With PET-OMat-S+D3(BJ) (machine-learned potential), we obtain for LiCuHfBr6 (R3) (+1.5% shear strain between [1-100] and [0001]) (remark: without LO-TO splitting) a highest zone-center phonon frequency of 257 cm-1.
Calculations on tetragonal BeHg4Se5 (beryllium mercury selenide) (I-4) (biaxial ε∥ = +1%, (001) plane) with PBEsol (remark: without LO-TO splitting) yield a highest zone-center phonon frequency of 444 cm-1.
With SevenNet-l3i5+D3(BJ) (machine-learned potential), we obtain for triclinic Cd6S2Te3Se (P1) (remark: without LO-TO splitting) a highest zone-center phonon frequency of 262 cm-1.
Calculations on trigonal Pb2MgS3 (lead magnesium sulfide) (P-3m1) with PBEsol (remark: without LO-TO splitting) yield a highest zone-center phonon frequency of 278 cm-1.
With HSE12s, we obtain for tetragonal ZrNb2N (zirconium niobium nitride) (P4/nmm) (remark: without LO-TO splitting) a highest zone-center phonon frequency of 560 cm-1.
With LDA, we obtain for trigonal Hg2Zn2SeTe3 (P3m1) (remark: without LO-TO splitting) a highest zone-center phonon frequency of 196 cm-1.
Calculations on tetragonal Ta2Pd intermetallic (P4/nmm) (shear strain of +0.75% between the [001] and [100] directions) with r2SCAN (remark: without LO-TO splitting) yield a highest zone-center phonon frequency of 191 cm-1.
Experiment gives unstrained SO2 (Aea2) a highest zone-centre phonon of 1322 cm⁻¹ (infrared absorption). With HSE06+D3, we obtain for orthorhombic SO2 (P2_12_12_1) (shear strain of +3% between the [001] and [010] directions) (remark: without LO-TO splitting) a highest zone-center phonon frequency of 1364 cm-1.
With r2SCAN, we obtain for tetragonal Y2SbSe (P4/mmm) (remark: without LO-TO splitting) a highest zone-center phonon frequency of 207 cm-1.
Calculations on Ru5Cu3 (Amm2) with MACE-MPA-0 (machine-learned potential) (remark: without LO-TO splitting) yield a highest zone-center phonon frequency of 211 cm-1.
With PBEsol, we obtain for rhombohedral ordered ScSe0.5S0.5 (R3m) (remark: without LO-TO splitting) a highest zone-center phonon frequency of 358 cm-1.
In the lab, SiO2 (P41212) shows a highest zone-centre phonon of 1196 cm⁻¹ (powder, infrared spectroscopy). Calculations on α-cristobalite SiO2 (P41212) with r2SCAN (remark: without LO-TO splitting) yield a highest zone-center phonon frequency of 1199 cm-1.